First-principles data

- CaZn7O8 (No. 156): SevenNet-l3i5 (machine-learned potential) wavenumber of the lowest-lying optical phonon at the Brillouin zone centre (negative if imaginary) 83.39 1/cm
- La3YS8 (No. 1): PBEsol (remark: without LO-TO splitting) top zone-centre optical mode 445 1/cm
- Ti3N (No. 182): MACE-MPA-0 (machine-learned potential) elastic modulus C44 64.38 GPa, Poisson's ratio (Voigt–Reuss–Hill average) 0.291, polycrystalline longitudinal sound velocity 6.923 km s⁻¹, transverse sound velocity v_t of the polycrystalline aggregate 3.759 km s⁻¹, Debye temperature from elastic constants 519.6 K
- ordered MgS0.5Se0.5 (No. 156): PBEsol calculated bandgap 2.7 eV
- W (No. 72): LDA calculated bandgap 0.0 eV [expt.: W (Im-3m): band gap = 0 eV (a metal, no gap)]
- ordered MgTe0.75S0.25 (No. 8): PET-OMAD-S (machine-learned potential) V/N 30 Å^3/atom
- NbPt (No. 10): LDA V/N 16 Å^3/atom
- BaV2As2O11 (No. 166): r2SCAN V/N 14 Å^3/atom
- CuAlSeS (Cc): r2SCAN E_f -0.9 eV per atom
- ZnInCd3 (No. 8): PBEsol density of states within about 0.2 eV of the Fermi energy 0.368 states/eV per atom
- RbYIn2I6 (No. 146): r2SCAN V/N 48 Å^3/atom
- hexagonal WSi2 (P6222), -1% uniaxial strain along [1-100]: r2SCAN+rVV10+SOC strain-induced change in total energy 1.798 meV per atom, uniaxial stress (tension positive) -4.405 GPa
- TlCu3O2 (No. 3), 5 GPa: PBEsol (remark: without LO-TO splitting) top zone-centre optical mode 709 1/cm
- Ba4Zn2As3P (No. 8): PET-MAD-S 1.6+D3(BJ) (machine-learned potential) bulk elastic modulus 45 GPa
- VWMoSi6 (No. 42): TM calculated bandgap 0.0 eV
- Mg2ZrS2O2 (No. 8): PBEsol conduction-band effective mass 1.36 m₀